DFT results

| Crystal | Symmetry | Case | Theory | Remark | Result | measured |
|---|---|---|---|---|---|---|
| LuBiO4 | P2/c | - | GGA-PBEsol | doubtful | directional harmonic mean hole mass ⟨1/mh*⟩⁻¹ 1.113 m_e | - |
| As8S9 | R-3m | - | rev-vdW-DF2 | - | mean atomic volume 20.6 Å³ per atom | As8S9 (P2/c): volume 25.21 Å³/atom (diffraction) |
| C3H6Cl6Si3 | P-1 | at 1 GPa | rVV10 | - | lowest q = 0 optical phonon frequency ν_opt (minus sign if imaginary) 50.54 cm-1 | - |
| cadmium silicon phosphide chalcopyrite | - | - | LDA | - | CBM effective mass 0.34 m_e | - |
| Ti4Y3GdO12 | Pm | - | r²SCAN | not the ground state | ΔEf -3.53 eV atom⁻¹ | - |
| Al4PtNiIr4Mn2Nb4 | I-42m | - | MN15-L | - | DOS within ~0.4 eV of EF 0.544 states/eV per atom | - |
| Ni2YB2 | Fddd | - | LDA | - | mean atomic volume 11.7 Å³ per atom | - |
| RhSrBaGe | R3m | -2% biaxial strain in the (0001) plane | r²SCAN | - | ε⊥ (normal to the (0001) plane) 0.597 % | - |
| HgSn4PbSe6 | P2/m | - | r²SCAN | - | mean atomic volume 27.0 Å³ per atom | - |
| ordered Mg0.6Zn0.4S0.4Te0.6 | Imm2 | - | HSE | - | calculated band gap Eg 2.39 eV | - |
| TaNi4Al5 | P4/mmm | - | LAK | doubtful: it includes the strain energy of another functional's geometry | ΔEf -0.56 eV atom⁻¹ | - |
| NiPt5P | P4/mmm | - | GGA-PBEsol | - | mean atomic volume 14.5 Å³ per atom | - |
| ordered Hg0.75Zn0.25S0.25Te0.75 | R3m | +5.4% shear strain between [11-20] and [0001] | LDA | doubtful: the gap is so narrow that the bands may be crossed or inverted | calculated Eg^dir 0.080 eV | - |
| Pb2InNbO6 | Fm-3m | - | MS2 | - | mean atomic volume 13.8 Å³ per atom | - |
| YCu2BiO2Se2 | Cm | - | SevenNet-0 (machine-learned potential) | - | ΔEf -1.32 eV atom⁻¹ | - |
| AlIrTiCa | F-43m | - | r²SCAN | - | ΔEf -0.49 eV atom⁻¹ | - |
| Cd3HgSe4 | R3m | - | LDA | - | mean atomic volume 27.1 Å³ per atom | - |
| C2N2Se4 | P21/c | - | PET-MAD-S 1.6+D3(BJ) (machine-learned potential) | - | lowest q = 0 optical phonon frequency ν_opt (minus sign if imaginary) 24.24 cm-1 | - |
| ZrSi5C6 | P-4m2 | - | SCAN | - | directional harmonic mean hole mass ⟨1/mh*⟩⁻¹ 0.612 m_e | - |
| In3Ni2Co | P4/mmm | - | SevenNet-0 (machine-learned potential) | - | mean atomic volume 15.5 Å³ per atom | - |
| BaMgPF | P4/nmm | - | LDA | - | bulk modulus K 60 GPa | - |
| wurtzite boron phosphide | - | - | HSE | - | CBM effective mass 0.33 m_e | BP (zincblende, F-43m): electron mass 0.67 m_e (300 K) |
| ZnCuAgY3Cd3 | P-6 | - | mBEEF | doubtful: it includes the strain energy of another functional's geometry | ΔEf -0.43 eV atom⁻¹ | - |
| PdPtSi2 | P4/mmm | - | GGA-PBEsol | - | mean atomic volume 14.0 Å³ per atom | - |
| ordered Na0.5Li0.5TaS2 | P-3m1 | - | r²SCAN+D3(BJ) | - | ΔEf -1.51 eV atom⁻¹ | - |
| Lu3CP | Cmcm | on the lattice of Sc3CP | GGA-PBEsol | - | DOS within ~0.2 eV of EF 0.687 states/eV per atom; arithmetic mean of the Voigt and Reuss shear moduli 72.39 GPa; E_Hill 189.4 GPa; Poisson's ratio (Voigt–Reuss–Hill average) 0.308; longitudinal sound velocity vl (polycrystalline) 4.720 km/s; transverse sound velocity vt of the polycrystalline aggregate 2.486 km/s | - |
| W4Ge3Si5 | Cm | +2.4% biaxial strain in the (010) plane | AM05 | - | calculated band gap Eg 0.00 eV | - |
| LaSiO | C2/m | on the lattice of GdSiO | HSE | - | calculated band gap Eg 0.87 eV | - |
| Sr6N2BiAs | Fm-3m | on the lattice of Sr6N2BiSb | r²SCAN | - | CBM effective mass 0.26 m_e | - |
| GaAlZnCu4Mn | P4/mmm | - | TM | - | DOS within ~0.2 eV of EF 0.340 states/eV per atom; spin polarisation of the electronic states near the Fermi level -11.67 %; largest atomic spin magnetic moment 3.305 Bohr magnetons | - |
| HfIn2SiO7 | Cm | +1.6% uniaxial strain along [001], other dimensions held | HSE | - | calculated Eg^dir 4.434 eV; strain energy per atom 1.511 meV atom⁻¹; σ (uniaxial, tension positive) 2.682 GPa | - |
| Mg3P2O8 | Cmce | +1% biaxial strain in the (001) plane | GGA-PBEsol | - | mean atomic volume 10.0 Å³ per atom | unstrained Mg3P2O8 (P21/c): volume 12.24 Å³/atom (296 K, diffraction) |